Computed values

Task: estimate the PBE+D3(BJ) result for ordered MoS0.5Se0.75Te0.75 (Pm, no. 6).
Answer: V/N 20.9 Å^3/atom

Task: estimate the r2SCAN meta-GGA result for SnTiBa2O6 (P4/mmm, no. 123).
Answer: V/N 13.5 Å^3/atom

Q: What does PBE+U give for V2InNaO6 (C2/c, no. 15)?
A: The V/N is 16.3 Å^3/atom.

Task: estimate the DFT (PBE) result for NiMnAs2 (P-3m1, no. 164) (-3.6% biaxial strain in the (0001) plane) (remark: not the ground state).
Answer: V/N 14.5 Å^3/atom

Q: What does DFT (PBEsol) give for zinc blende gallium arsenide (F-43m, no. 216) (-2% biaxial strain in the (110) plane)?
A: The V/N is 22.0 Å^3/atom.
Experimentally, unstrained GaAs (F-43m) has a volume of 22.59 Å³/atom (diffraction).

Task: estimate the PET-OMAD-S (machine-learned potential) result for PbFCl-type barium hydride chloride.
Answer: V/N 22.4 Å^3/atom
As measured, it has a volume of 23.32 Å³/atom (diffraction).

Task: estimate the DFT (PBEsol) result for half-Heusler FeTaSb (F-43m, no. 216) (-0.5% biaxial strain in the (001) plane).
Answer: V/N 16.9 Å^3/atom

Task: estimate the vdW-DF-C09 result for WNbC (P3m1, no. 156) (-1% uniaxial strain along [11-20]).
Answer: V/N 13.0 Å^3/atom

Task: estimate the DFT (PBEsol) result for FeB-type YPt (Pnma) (-2.4% uniaxial strain along [001]).
Answer: V/N 21.3 Å^3/atom

Q: What does PBE+D3(BJ) give for SnVS4 (P-3m1, no. 164) (-0.5% uniaxial strain along [1-100])?
A: The V/N is 19.6 Å^3/atom.

Task: estimate the DFT (PBE) result for PdCo3Fe4 (Cmmm, no. 65).
Answer: V/N 12.2 Å^3/atom

Task: estimate the DFT (PBEsol) result for PtCo3Fe2 (Cmmm, no. 65) (+0.8% biaxial strain in the (100) plane).
Answer: V/N 11.8 Å^3/atom